Computed values

Calculations on AlAsO4 (P21) with DFT (PBEsol) yield a calculated Eg of 1.4 eV. Calculations on HgCd7S7Se (R3m) with Stillinger-Weber (force field) yield a volume per atom of 25 Å³/atom. With PBEsol+DMFT, we obtain for Rh8V (I4/mmm) a long-time d-shell moment in the paramagnet (maximum over sites) of 0.112 μ_B, a largest instantaneous d-shell moment m_inst of 1.832 μ_B and a quasiparticle mass enhancement factor m*/mb of 1.204. Calculations on ZrTe (P63/mmc) (in the TiTe lattice) with HSE06 hybrid DFT yield an electronic density of states near the Fermi level (within about 0.2 eV) of 0.359 states/eV per atom and a mean magnitude of the group velocity on the Fermi surface of 3.307 10⁵ m/s. With r2SCAN meta-GGA, we obtain for Cu4SrBa3O8 (Cm) (under biaxial strain of +3% in the (010) plane, other dimensions fixed) (remark: doubtful) a strain energy of 16.89 meV per atom. With SG4, we obtain for Ta4SeS11 (Pm) (+1% biaxial strain in the (010) plane) an electronic density of states near the Fermi level (within about 0.4 eV) of 0.189 states/eV per atom. With r2SCAN meta-GGA, we obtain for WCa3O6 (Fm-3m) (pressure: 3 GPa) a volume per atom of 13 Å³/atom. Measurements on WCa3O6 (P21/c) at ambient pressure find a volume of 12.91 Å³/atom (diffraction). Calculations on PbSiGe2 (Pmm2) (+1.5% (001) biaxial strain) with PET-OMat-S (machine-learned potential) yield a volume per atom of 28 Å³/atom. Calculations on Ni6Gd3Ge2 (Im-3m) with PBE+U yield a volume per atom of 16 Å³/atom. With r2SCAN+D3(BJ), we obtain for C5H6N2O4 (P-1) (+2% biaxial strain in the (010) plane) a strain energy of 0.379 meV per atom and an average in-plane normal stress (+ tensile, − compressive) of 0.364 GPa. With HSE06 hybrid DFT, we obtain for ZrGaAl2 (P4/mmm) a single-crystal elastic constant C13 of 64.45 GPa, a single-crystal elastic constant C33 of 172.2 GPa, a single-crystal elastic constant C44 of 60.92 GPa, a νH of 0.266, an isotropic aggregate VP of 5.915 km/s and a S-wave velocity of the polycrystalline material of 3.338 km/s. Calculations on Al2AuSrGe (I4mm) (pressure: 0.5 GPa) with r2SCAN meta-GGA yield a volume per atom of 21 Å³/atom. With HSE06+D3(BJ), we obtain for XeC2O4F2 (C2/m) (pressure: 3 GPa) (remark: doubtful) a direction-averaged hole mass mh (harmonic mean) of 3.059 m₀. Calculations on skippenite (Bi2Se2Te) (R-3m) (+1.5% (11-20) biaxial strain) with HSE06+D3 yield a calculated smallest valence-to-conduction band gap at the same k-point of 1.403 eV, a strain energy of 2.277 meV per atom and an average in-plane normal stress (+ tensile, − compressive) of 0.754 GPa. In the lab, unstrained Bi2Se2Te (alloy, R-3m) shows a band gap of 0.25 eV (ARPES at 10-80 K). With r2SCAN+rVV10, we obtain for Ge3Cl2Br4 (P-3m1) a me* of 0.45 m₀. Calculations on MoNb (R-3m) with TPSS (remark: doubtful: it includes the strain energy of another functional's geometry) yield a formation energy per atom of 0.3 eV atom⁻¹.